DFT results

PET-MAD-S 1.6 (machine-learned potential) predicts that the (110) surface plane of RhPt5Pd4 [P4/mmm] (5.8 Å slab) has a surface energy σ of 1.97 J/m². GGA-PBEsol gives Pt4Pd4Zn [I4/mmm] a mean density of states in a window of roughly ±0.2 eV centred on EF of 1.164 states/eV per atom. r2SCAN+SOC gives Li substituting for Pd (site 1 of 3) in Sr2Pd4ZnP3 [C222] (1 in 12) (remark: doubtful: it includes the strain energy of another functional's geometry) a substitutional energy of -0.34 eV. PET-OMAD-S (machine-learned potential) predicts that a Re dopant on a Pt site (Re_Pt) in moncheite (platinum ditelluride) (1 out of 9) has a substitutional energy of 2.24 eV. r2SCAN meta-GGA gives the (110) surface plane of Co3Pt2Al [P4/mmm] (7.6 Å slab) a mean density of states in a window of roughly ±0.2 eV centred on EF of 0.594 states/eV per atom, a spin polarization P close to the Fermi level of -42.21 % and a largest atomic spin magnetic moment of 2.280 μB. r2SCAN meta-GGA gives Ta2NbWRu2 [Cmmm] a mean density of states in a window of roughly ±0.2 eV centred on EF of 0.655 states/eV per atom. r2SCAN meta-GGA predicts that SrMg4In8 [C2/m] has a mean density of states in a window of roughly ±0.4 eV centred on EF of 0.391 states/eV per atom. HISS gives YPSe4 [P-1] an electron effective mass m* of 0.64 m_e. LAK predicts that MgIn2SiO6 [I4/m] has a calculated energy band gap of 1.42 eV. r2SCAN meta-GGA predicts that MgHfIr2 [P4/mmm] has a lattice constant a of 3.216 angstrom and a c-axis lattice parameter of 6.224 angstrom. HSE06 hybrid DFT gives the (100) surface plane of Ba4SbTe2Cl [I4/mmm] (13.7 Å slab) a surface energy σ of 0.27 J/m². TM gives a neutral Se vacancy (V_Se) (site 1 of 2) in ordered W0.25Mo0.75Se0.5Te1.5 [Cm] (24-atom supercell, referenced to the pure elements) (remark: doubtful: it includes the strain energy of another functional's geometry) an E_form of 3.63 eV. PBEsol+DMFT gives a Sn dopant on a Ti site (Sn_Ti) in ScTiO [P4/nmm] (1 out of 8) a maximum long-time d-shell magnetic moment in the paramagnetic phase of 0.371 μB and a maximum equal-time d-shell moment of 1.696 μB. r2SCAN meta-GGA gives the (101) surface plane of Pd3ZnIn2 [P4/mmm] (12.0 Å slab) a WF of 4.29 eV. GGA-PBEsol gives NbIr3 [Pm-3m] a cell volume per atom of 14.6 Å^3/atom. Experimentally, it has a volume of 14.75 Å³/atom (diffraction). r2SCAN meta-GGA gives the (11-20) surface plane of Y4N3 [R-3m] (5.2 Å slab) a calculated energy band gap of 0.00 eV.